DFT results

[r²SCAN] Ta (Im-3m), (110) surface, 13.9 Å film: work function Φ = 4.86 eV; vs measured: work function 4.8 eV (bcc, single crystal, (110) face, thermionic emission)
[GGA-PBE] FeSb2 (Pnnm), (010) surface, 9.6 Å film (remark: doubtful): work function Φ = 4.66 eV
[GGA-PBE] tetragonal V2CN(110) (P4/mmm), thickness t = 4.1 Å: work function Φ = 3.71 eV
[DFT-LDA] rhombohedral C (R-3m), nanosheet, 4-layer: work function Φ = 4.57 eV; vs measured: C (graphene, P63/mmc): work function 4.6 eV (monolayer)
[GGA-PBEsol] tetragonal Ti2ZrCN2(110) (I4mm), thickness t = 6.6 Å: work function Φ = 3.01 eV
[GGA-PBE] bcc Fe(001) (Im-3m), thickness t = 14.2 Å: work function Φ = 3.88 eV; vs measured: work function 4.67 eV ((001) face)
[GGA-PBE] tetragonal Cu2GeSe4(101) (I-42m), thickness t = 9.5 Å: work function Φ = 5.24 eV
[r2SCAN+rVV10] rhombohedral GeBiSbSe4 (R3m), nanosheet, 2-layer (remark: doubtful): work function Φ = 5.92 eV
[GGA-PBE] PdCoO2 delafossite(11-20), thickness t = 8.6 Å: work function Φ = 4.70 eV; vs measured: PdCoO2 (R-3m): work function 7.8 eV (single crystal, (0001) face, scanning tunnelling microscopy)
[GGA-PBEsol] CGeSi6 (P3m1), (11-20) surface, 5.5 Å film: work function Φ = 4.89 eV
[GGA-PBE] Ta2WMo3 (Amm2), (010) surface, 4.6 Å film: work function Φ = 4.55 eV
[r²SCAN] PdZn, thin film exposing the (101) face, thickness of about 9 Å, with substitution of the outermost Zn by Mg: work function Φ = 4.16 eV
[GGA-PBEsol] rutile VO2(100) (P42/mnm), thickness t = 4.5 Å: work function Φ = 5.41 eV; vs measured: VO2 (P21/c): work function 4.81 eV
[DFT-LDA] orthorhombic IrNiSi2(110) (Pmm2), thickness t = 8.9 Å: work function Φ = 5.06 eV
[GGA-PBEsol] 1T-NiTe2(10-10), thickness t = 16.6 Å: work function Φ = 4.77 eV; vs measured: NiTe2 (P-3m1): work function 4.5 eV (single crystal, (0001) face, 300 K, low-energy cutoff in two-photon photoemission)
[GGA-PBEsol] orthorhombic Ti2Pd3(001) (Cmcm), thickness t = 4.6 Å (remark: doubtful: the cells may differ in a second way, such as a distortion that only some of them made, so their differences needn't come from the stated change): work function Φ = 4.42 eV
[GGA-PBEsol] monoclinic Ru2Rh(001) (C2/c), thickness t = 8.5 Å: work function Φ = 5.21 eV
[GGA-PBEsol] trigonal In3AsSb2(11-20) (P-3m1), thickness t = 6.2 Å: work function Φ = 4.26 eV
[GGA-PBE] rhombohedral CoAgSi4(11-20) (R-3m), thickness t = 5.7 Å: work function Φ = 4.82 eV
[WC] tetragonal LiFeP(100) (P4/nmm), thickness t = 9.1 Å (remark: doubtful): work function Φ = 4.28 eV
[DFT-LDA] TaTiS2Se2 (C2/m), sheet, 1 layer: work function Φ = 5.33 eV
[SCAN] orthorhombic W2MoSi6(001) (C222), thickness t = 13.2 Å: work function Φ = 4.30 eV
[r²SCAN] EuGe2-type BaSi2(11-20), thickness t = 10.2 Å: work function Φ = 3.03 eV
[GGA-PBEsol] orthorhombic AuIn4(110) (Ccce), thickness t = 11.3 Å: work function Φ = 4.14 eV
[GGA-PBEsol] FeSi-type CoGe(001), thickness t = 11.6 Å: work function Φ = 4.60 eV
[GGA-PBEsol] L10 PtFe (P4/mmm), (110) surface, 9.5 Å film: work function Φ = 5.02 eV
[RPBE] W, thin film exposing the (110) face, thickness of about 11 Å, with substitution of the outermost W by Mo: work function Φ = 4.31 eV
[DFT-LDA] NbSe2, arsenic atom occupying a selenium lattice site (AsSe) in a sheet, with 12.5% arsenic and -0.75% equibiaxial strain in the sheet plane (remark: doubtful): work function Φ = 5.58 eV
[vdW-DF] trigonal VSe2 (P-3m1), nanosheet, 2-layer: work function Φ = 5.35 eV; vs measured: VSe2 (P-3m1): work function 5 eV (film, 1 layer, 300 K, synchrotron photoemission)
[GGA-PBE] dhcp K(10-10), thickness t = 16.3 Å: work function Φ = 2.40 eV; vs measured: K (Im-3m): work function 2.2 eV (photoelectric)
[DFT-LDA] rhombohedral InSbTe3 (R3m), nanosheet, 3-layer (remark: doubtful): work function Φ = 4.56 eV
[GGA-PBEsol] HgMgS2, thin film exposing the (110) face, film thickness ~11 Å, {100}-oriented with respect to the parent cubic axes, Be in place of the outermost Hg: work function Φ = 5.15 eV